Calculated properties

NbTaLiNaS6 in R3 / DFT (PBE) (remark: doubtful) / static permittivity: 50.9
PdCs2F6 in Fm-3m / DFT (PBEsol) / static permittivity: 5.7
Cd2P3Cl in C2/c / DFT (PBEsol) (remark: doubtful: differences from other cells or methods may come from unequal k-meshes, smearings or other settings) / static permittivity: 14.8
ordered Zr0.5Hf0.5O2 in I41/a / DFT (PBEsol) / static permittivity: 55.3; vs experiment: Zr0.5Hf0.5O2 (alloy, mixed orthorhombic/tetragonal): static permittivity = 61 (298 K, 10 nm ALD film, oxygen-deficient (0.1 s ozone dose), 1 kHz, zero bias, small-signal capacitance)
wurtzite GeC / DFT (PBEsol) / static permittivity: 11.0
Li2TaNbO6 in R3 / DFT (PBE) / static permittivity: 23.5
ZrHfMg2O6 in R3 / DFT (PBE) / static permittivity: 15.7
AlGaInBP4 in Cm / DFT (PBEsol) (remark: doubtful) / static permittivity: 13.1
CdZn2MgO4 in Pm / DFT (PBEsol) (remark: doubtful) / static permittivity: 9.2
AgCu3O2 in R-3m / DFT (PBE) (remark: doubtful) / static permittivity: 10.6
TiO2 in P6222 / DFT (PBE) / static permittivity: 8.5; vs experiment: TiO2 (rutile, P42/mnm): static permittivity = 173 (single crystal, along the principal crystal axis)
chalcopyrite CuAlS2 in I-42d / DFT (r2SCAN) / static permittivity: 7.9; vs experiment: static permittivity = 7